{"formula": "monazite-type LaAsO4", "sg": "P21/c", "case": "(010) surface", "xc": "r2SCAN meta-GGA", "surface formation energy [J m⁻²]": 0.63}
{"formula": "tetragonal Ti5Te4", "sg": "I4/m", "xc": "r2SCAN+rVV10", "largest atom-resolved magnetic moment [μB]": 1.07, "spontaneous magnetization [T]": 0.00, "magnitude of the spin polarization at the Fermi level [%]": 0.00, "energy gain of the FM state over the most stable alternative spin configuration [meV per magnetic atom]": -27}
{"formula": "rhombohedral GeSe", "xc": "r2SCAN+rVV10", "magnetic moment per atom [μ_B/atom]": 0.00}
{"formula": "rock-salt TaC", "sg": "Fm-3m", "xc": "r2SCAN meta-GGA", "magnetic moment per atom [μ_B/atom]": 0.00}
{"formula": "cubic KVN2", "sg": "Fd-3m", "xc": "r2SCAN meta-GGA", "atomic volume [Å³ per atom]": 17.3}
{"formula": "hexagonal BaAl(BO3)F2", "sg": "P-62c", "xc": "diffusion Monte Carlo on cohesion (with LDA's fixed nodes, against r2SCAN)", "cohesive energy correction ΔE_coh from diffusion quantum Monte Carlo [eV atom⁻¹]": -0.05}
{"formula": "monoclinic Sr2P2Se6", "sg": "P2_1/c", "xc": "HSE06 hybrid DFT", "atomic volume [Å³ per atom]": 27.5, "expt.": "volume 26.68 Å³/atom (diffraction)"}
{"formula": "monoclinic YSb3Te6", "sg": "P2_1/m", "xc": "r2SCAN+rVV10", "mass per unit volume [g/cc]": 6.08, "energy relative to the most stable decomposition products [meV atom⁻¹]": 33, "atomization energy per atom [eV atom⁻¹]": 3.26}
{"formula": "tetragonal Y4Co3Ga16", "sg": "P4/mmm", "xc": "r2SCAN meta-GGA", "magnetic moment per atom [μ_B/atom]": 0.00}
{"formula": "Sr2LuRuO6", "sg": "P21/c", "xc": "r2SCAN meta-GGA", "mass per unit volume [g/cc]": 6.79, "energy relative to the most stable decomposition products [meV atom⁻¹]": -40, "atomization energy per atom [eV atom⁻¹]": 5.85}
{"formula": "rhombohedral Zr2Ru5Si3", "sg": "R-3m", "xc": "r2SCAN meta-GGA", "mass per unit volume [g/cc]": 9.00, "energy relative to the most stable decomposition products [meV atom⁻¹]": 34, "atomization energy per atom [eV atom⁻¹]": 6.44}
{"formula": "tetragonal K3AsO4", "sg": "I-42m", "xc": "r2SCAN meta-GGA", "mass per unit volume [g/cc]": 2.86, "energy relative to the most stable decomposition products [meV atom⁻¹]": 54, "atomization energy per atom [eV atom⁻¹]": 3.92, "expt.": "K3AsO4 (phase not stated): density 2.8 g/cm³ (298 K)"}